compound, space group, case, functional, remark, resistivity ρ at 300 K [μΩ cm], experiment
WP (tungsten monophosphide), "P6̄m2, no. 187", -, DFT (PBEsol), -, 9.7, "WP (orthorhombic MnP-type (B31), Pnma): resistivity = 40 μΩ cm (single crystal, 295 K, four-probe resistivity)"
rock-salt yttrium monoarsenide, -, "(001) biaxial strain, ε∥ = -4.5%, ε⊥ = 0", r2SCAN meta-GGA, -, 20.3, -
purple gold (AuAl₂), -, -, r2SCAN meta-GGA, -, 5.9, resistivity = 7.9 μΩ cm (face-centred cubic)
AgPtW₂, "Pmm2, no. 25", at the lattice parameters of W₂IrPt, DFT (PBEsol), -, 19.7, -
CuAl3, I4/mmm, -, DFT (PBEsol), -, 4.8, -
β-lithium aluminide, "Fd3̄m, no. 227", 5 GPa, r2SCAN meta-GGA, -, 35.0, "LiAl (NaTl type, Fd-3m) at ambient pressure: resistivity = 10 μΩ cm (approximate value)"
Ti, P6/mmm, -1% biaxial strain in the (0001) plane, DFT (PBEsol), -, 44.0, "unstrained Ti (α hcp, P63/mmc): resistivity = 42 μΩ cm"
AlB2-type NbB2, P6/mmm, -, r2SCAN meta-GGA, -, 9.8, resistivity = 32 μΩ cm (300 K)
Ni₃Si (trinickel silicide), "Pm3̄m, no. 221", -, DFT (PBEsol), doubtful, 36.2, "resistivity = 90 μΩ cm (295 K, upper end of the range 80–90 quoted in a review's table)"
AuGa₂, "Fm3̄m, no. 225", (001)-plane biaxial strain: +1.5%, r2SCAN meta-GGA, -, 10.4, "unstrained AuGa2 (Fm-3m): resistivity = 12.9 μΩ cm (293 K, quoted from Jan and Pearson)"
rock-salt hafnium mononitride, "Fm3̄m, no. 225", +0.8% uniaxial deformation along [110], DFT (PBEsol), -, 11.4, "unstrained HfN (cubic, Fm-3m): resistivity = 33 μΩ cm (298 K)"
β′-AgMg, -, -, r2SCAN meta-GGA, -, 3.8, resistivity = 4.873 μΩ cm
C₃Hf₂Ti, "P3̄m1, no. 164", -, DFT (PBEsol), -, 14.6, -
NbTaW₂, "F4̄3m, no. 216", -, DFT (PBEsol), doubtful, 6.0, -
AsNbSi, "P4/nmm, no. 129", -, r2SCAN meta-GGA, "doubtful: the k-mesh, or the interpolation on it, may be too coarse", 40.7, resistivity = 410 μΩ cm (300 K)
alpha-magnesium metal, -, -, r2SCAN meta-GGA, -, 4.1, "resistivity = 4.5 μΩ cm (hcp, 293 K)"
Hf₂Pd, "I4/mmm, no. 139", at the lattice parameters of Hf₂Cu, DFT (PBEsol), -, 20.3, -
TiAl (titanium monoaluminide), "P3̄m1, no. 164", periodic 4/4 multilayer, DFT (PBEsol), -, 47.8, TiAl (phase not stated): resistivity = 48.5 μΩ cm (fused sample)
fcc copper, -, (001)-plane biaxial strain: -1.5%, r2SCAN meta-GGA, -, 1.7, "unstrained Cu (fcc, Fm-3m): resistivity = 1.69 μΩ cm (298 K)"
barium metal-I, -, "under uniaxial strain of +2.4% in the [111] direction, other dimensions fixed", DFT (PBEsol), -, 30.9, "unstrained Ba (Im-3m): resistivity = 36 μΩ cm (293 K, electrical conductivity)"
1T-palladium ditelluride, -, -, DFT (PBEsol), -, 17.9, "resistivity = 60 μΩ cm (CdI2 type, ceramic, 300 K, electrical resistivity)"
B2 RuAl, Pm-3m, at 5 GPa, r2SCAN meta-GGA, -, 6.4, "RuAl (Pm-3m) at ambient pressure: resistivity = 14.3 μΩ cm (polycrystal, 300 K, van der Pauw)"
Mo (molybdenum), "Im3̄m, no. 229", shear strain of +1.5% between the [110] and [001] directions, DFT (PBEsol), -, 5.3, unstrained Mo (Im-3m): resistivity = 5.2 μΩ cm (bulk)
D03 LaMg₃, -, -, DFT (PBEsol), -, 21.4, -